Calculated properties

compound	symmetry	system	functional	remark	result	measured
YPd2Si	P63/mmc	(10-10) surface, 3.7 Å film	r2SCAN+rVV10	-	surface energy γ 2.0 J m-2	-
ordered Ga0.625Al0.375P0.75As0.25	Cm	Zn on the Al site (ZnAl) (next to 3 As and 1 P), on 1 of 6 sublattice sites	r2SCAN+rVV10+SOC	doubtful: it includes the strain energy of another functional's geometry	substitution energy E_sub 1.3 eV	-
Heusler ErPd2In	-	-	PBEsol	-	average volume per atom 19 Å3/atom	volume 18.63 Å³/atom (diffraction)
Ta2Co2AlSb(110)	I-42d	d_slab = 4.1 Å	r2SCAN	-	workfunction 4.3 eV	-
Mo3B2	P4/mbm	-	PBEsol	-	density of states within about 0.4 eV of the Fermi energy 0.525 states/eV per atom	-
TaRh	Pmma	Ti substituting for Ta (site 1 of 2), 1 in 12	SOGGA	-	density of states within about 0.4 eV of the Fermi energy 0.858 states/eV per atom	-
FeCo3Ni3	I4mm	-	SevenNet-0 (machine-learned potential)	-	average volume per atom 11 Å3/atom	-
ordered SrCaMg0.5Cd0.5P2	Cm	-	OFR2	-	average volume per atom 24 Å3/atom	-
ordered Ga0.75Al0.25As	P21	-	HSE06	-	theoretical largest energy gap near the Fermi level 0.307 eV; theoretical HOMO-LUMO gap 0.307 eV	Ga0.75Al0.25As (alloy, F-43m): band gap 1.81 eV (film, 300 K, direct, reflectivity)
magnesium nitride(11-20)	R-3c	d_slab = 10.8 Å	PBEsol	-	conduction band minimum below the vacuum level 2.5 eV	-
InAlBP3(010)	Imm2	d_slab = 7.4 Å	HSEsol	-	theoretical band gap 0.3 eV	-
cerium niobate(001)	I41/a	d_slab = 5.6 Å	PBEsol+SOC	-	magnetization M 0.2 μ_B/atom	-
Mg14CuAl	P-6m2	neutral Mg vacancy (VMg) (next to 2 Cu and 10 Mg), supercell size: 48 atoms, reference: pure elements	LDA	doubtful: it includes the strain energy of another functional's geometry	energy of formation 0.7 eV	-
Zr2ZnAl	I4/mmm	(100) surface, 6.4 Å film	HISS	-	density of states within about 0.2 eV of the Fermi energy 0.620 states/eV per atom	-
SrB2C2	I4/mcm	-	r2SCAN+rVV10	-	E_form -0.4 eV atom⁻¹	-
Sn4PtS3Se7	Cm	-	SCAN+rVV10	doubtful: it includes the strain energy of another functional's geometry	E_form -0.4 eV atom⁻¹	-